Calculated properties

According to r2SCAN+D3(BJ), copper(I) telluride (Cu$_2$Te) [C2/m] (remark: without LO-TO splitting) has a highest zone-center phonon frequency of 229 cm⁻¹.
At the PBEsol level, InAl3P4 [Amm2] (remark: without LO-TO splitting) shows a highest zone-center phonon frequency of 431 cm⁻¹.
At the r2SCAN level, copper selenite (CuSeO$_3$) [P2$_1$/m] (remark: doubtful; without LO-TO splitting) shows a highest zone-center phonon frequency of 813 cm⁻¹.
According to PBEsol, GaInOSe$_2$ [Cc] (remark: without LO-TO splitting) has a highest zone-center phonon frequency of 715 cm⁻¹.
According to PET-MAD-S 1.6 (machine-learned potential), the niobium tungsten carbide NbWC [P4/nmm] (remark: without LO-TO splitting) has a highest zone-center phonon frequency of 694 cm⁻¹.
At the MACE-MPA-0 (machine-learned potential) level, intermetallic Lu$_2$PdAg [P4/mmm] (uniaxial strain ε = +1.5% along [110]) (remark: without LO-TO splitting) shows a highest zone-center phonon frequency of 93 cm⁻¹.
At the PET-OMat-S+D3(BJ) (machine-learned potential) level, the strontium cadmium chloride Sr$_2$CdCl$_6$ [P-31m] (under 1.5 GPa) (remark: without LO-TO splitting) shows a highest zone-center phonon frequency of 212 cm⁻¹.
At the rVV10 level, the bismuth telluride BiTe$_2$ [C2/m] (remark: without LO-TO splitting) shows a highest zone-center phonon frequency of 159 cm⁻¹.
According to MACE-MPA-0 (machine-learned potential), intermetallic MnCo$_2$Al [Fm-3m] (remark: without LO-TO splitting) has a highest zone-center phonon frequency of 325 cm⁻¹.
According to PBEsol, intermetallic MgAgZn [P-6m2] (remark: without LO-TO splitting) has a highest zone-center phonon frequency of 205 cm⁻¹.
At the PET-OMat-S (machine-learned potential) level, intermetallic AgAuSn$_4$ [P4/mmm] (remark: without LO-TO splitting) shows a highest zone-center phonon frequency of 121 cm⁻¹.
At the PBEsol level, In2GaP2Sb [I-4m2] (at 2 GPa) (remark: without LO-TO splitting) shows a highest zone-center phonon frequency of 322 cm⁻¹.
At the PET-OMat-S+D3(BJ) (machine-learned potential) level, intermetallic K$_3$RbAg$_2$Bi$_2$ [Pm] (remark: without LO-TO splitting) shows a highest zone-center phonon frequency of 164 cm⁻¹.
According to r2SCAN, TlAsSe2 [R3m] (on the lattice of TlAsTe2) (remark: without LO-TO splitting) has a highest zone-center phonon frequency of 180 cm⁻¹.
According to PET-MAD-S 1.6 (machine-learned potential), NbSbS [Immm] (remark: without LO-TO splitting) has a highest zone-center phonon frequency of 320 cm⁻¹.
At the r2SCAN level, MgH$_4$O$_2$Br$_2$ [C2/m] (remark: without LO-TO splitting) shows a highest zone-center phonon frequency of 3600 cm⁻¹.
According to HSE06, intermetallic SrZrAg$_2$Zn$_2$ [P-3m1] (remark: without LO-TO splitting) has a highest zone-center phonon frequency of 180 cm⁻¹.
According to r2SCAN, MgCaSrPSb [Cmc2$_1$] (remark: without LO-TO splitting) has a highest zone-center phonon frequency of 306 cm⁻¹.
At the rVV10 level, ReNCl4 [I4] (remark: without LO-TO splitting) shows a highest zone-center phonon frequency of 984 cm⁻¹.
According to PBEsol, HgZn7Se8 [P3m1] (remark: without LO-TO splitting) has a highest zone-center phonon frequency of 242 cm⁻¹.
At the HSE06 level, Sr2Au3Ge [R-3m] (remark: without LO-TO splitting) shows a highest zone-center phonon frequency of 144 cm⁻¹.
At the PBEsol+D3(BJ) level, the strontium magnesium arsenide SrMg$_2$As$_2$ [I4/mmm] (remark: without LO-TO splitting) shows a highest zone-center phonon frequency of 334 cm⁻¹.
According to Stillinger-Weber (force field), Zn$_3$Hg$_2$S$_2$Te$_3$ [Imm2] (uniaxial strain ε = +2% along [100]) (remark: without LO-TO splitting) has a highest zone-center phonon frequency of 408 cm⁻¹.
At the PBEsol level, AlMg$_2$NO$_2$ [Cmc2$_1$] (remark: without LO-TO splitting) shows a highest zone-center phonon frequency of 763 cm⁻¹.
According to MACE-MPA-0 (machine-learned potential), intermetallic MnFePtGa [F-43m] (remark: without LO-TO splitting) has a highest zone-center phonon frequency of 221 cm⁻¹.
At the r2SCAN level, Zn$_3$MgSSe$_3$ [Pmm2] (remark: without LO-TO splitting) shows a highest zone-center phonon frequency of 312 cm⁻¹.
According to MACE-MPA-0 (machine-learned potential), the calcium manganese rhodium phosphide CaMnRhP$_2$ [I-4m2] (+1% strain along the [100] axis, no transverse cell relaxation) (remark: without LO-TO splitting) has a highest zone-center phonon frequency of 319 cm⁻¹.
At the HSE06 level, NaCl-type zinc sulphide (remark: without LO-TO splitting) shows a highest zone-center phonon frequency of 74 cm⁻¹. In experiments on ZnS (F-43m), the highest zone-centre phonon is 277 cm⁻¹ (Raman scattering at room temperature).
According to PBEsol, intermetallic Ca$_2$PtAu [Fm-3m] (remark: without LO-TO splitting) has a highest zone-center phonon frequency of 222 cm⁻¹.
According to HSE06, barium digermanide (BaGe$_2$) [P-3m1] (lattice parameters set to BaSi$_2$ values) (remark: without LO-TO splitting) has a highest zone-center phonon frequency of 259 cm⁻¹.
According to HSE06, the hafnium iron nickel silicide HfFeNiSi$_2$ [I-4m2] (remark: without LO-TO splitting) has a highest zone-center phonon frequency of 536 cm⁻¹.
At the PBEsol level, intermetallic ZrIrBi [F-43m] (remark: without LO-TO splitting) shows a highest zone-center phonon frequency of 183 cm⁻¹.